Computed values

We ran PBEsol+DMFT on Zn7CuO8 (space group P4/mmm) (-1% biaxial strain in the (110) plane) and found that its largest persistent d-electron local moment in the paramagnet is 0.919 μ_B and its largest instantaneous d-electron local moment is 0.961 μ_B.
We ran DFT-HSE06 on Ga2Sb2Te5Se (space group P1) (on the lattice of Ga2Al2Te5Se) and found that its mean distance to the closest neighbouring atom is 2.600 Å and its average of the 4 shortest interatomic distances from the Sb site is 2.885 Å.
We ran DFT (LDA) on Ti₂SnSe₆ (space group P3̄1m) (remark: doubtful: it includes the strain energy of another functional's geometry) and found that its formation energy per atom is -0.8 eV atom⁻¹.
We ran DFT-r2SCAN on Mn₄HgS₄Te (space group Cm) and found that its V/N is 25 Å³ per atom.
We ran DFT (LDA) on MnAl2Ga (space group P63/mmc) (spins up-down-up-down) and found that its mean density of states in a window of roughly ±0.4 eV centred on EF is 0.852 states/eV per atom and its highest spin moment of any atom is 0.785 μ_B.
We ran HSE06+D3 on SnBiSe3 (space group R-3) and found that its lattice parameter a is 7.023 Å, its c-axis length is 20.98 Å, its mass density is 6.277 g/cm3, its mean distance to the closest neighbouring atom is 2.629 Å, its minimum first-shell coordination distance d_min of Bi is 2.954 Å and its maximum first-shell bond length around bismuth is 3.001 Å.
When CrCo₂ (space group Cmcm) ((001) biaxial strain, ε = +2%) is calculated with DFT-PBEsol, the V/N is 11 Å³ per atom.
We ran DFT-r2SCAN on NbMo₁₅ (space group Pm3̄m) and found that its computed energy gap is 0.0 eV.
When SnBe3S3Se (space group Pmm2) is calculated with DFT-PBEsol, the V/N is 18 Å³ per atom.
We ran DFT-HSE06 on LaTlS₂ (space group R3̄m) and found that its V/N is 29 Å³ per atom.
We ran DFT-PBEsol on RhNi4Al5 (space group P3m1) (at 2 GPa) and found that its V/N is 13 Å³ per atom.
We ran DFT-r2SCAN on VMo8 (space group I4/mmm) (+0.8% biaxial strain in the (001) plane) and found that its strain perpendicular to the (001) plane is -0.513 %.
We ran HSE12 on Zr₄TiMg₅ (space group P4/mmm) and found that its mean density of states in a window of roughly ±0.2 eV centred on EF is 0.315 states/eV per atom.
We ran SevenNet-l3i5 (machine-learned potential) on Y₄AuAsSe₂ (space group P2/m) and found that its V/N is 25 Å³ per atom.
We ran AM05 on CdSnZn₂Te₄ (space group Aem2) and found that its directional harmonic mean hole mass ⟨1/mh*⟩⁻¹ is 0.483 m0.
We ran DFT-HSE06 on MgZn₂Te₃ (space group Imm2) and found that its computed energy gap is 2.5 eV.
When CaSiF6 (space group R-3) is calculated with DFT-HSE06 (remark: doubtful: the pseudopotential, basis or grid may have caused an error), the V/N is 15 Å³ per atom.
We ran DFT (LDA) on MnCo₂B₄ (space group Immm) and found that its net spin moment is 0.2 μB per atom.
We ran MACE-MPA-0 (machine-learned potential) on Sr7Bi3O2 (space group I4/mmm) and found that its bulk modulus B is 36 GPa.
When VCrMnGe (space group F-43m) is calculated with PET-OMat-S (machine-learned potential), the formation energy per atom is -0.2 eV atom⁻¹.
Measurements on unstrained Pb9Sb8S21 (C2/c) find a band gap of 1.5 eV (powder, diffuse reflectance absorption edge). We ran DD-RSH-CAM on semseyite (Pb₉Sb₈S₂₁) (strained +1.12% in shear between [100] and [010]) and found that its computed lowest direct bandgap is 2.296 eV.
We ran DFT-PBEsol on Nb₃Si₂ (space group P4/mbm) ((100) biaxial strain, ε = +1.6%) and found that its V/N is 16 Å³ per atom.
When Cr2Au3Cu (space group P4/mmm) is calculated with DFT (LDA) (remark: not the ground state), the net spin moment is 1.2 μB per atom.
We ran PBEsol+DMFT on 1T-chromium ditelluride and found that its largest persistent d-electron local moment in the paramagnet is 3.116 μ_B and its largest instantaneous d-electron local moment is 3.382 μ_B.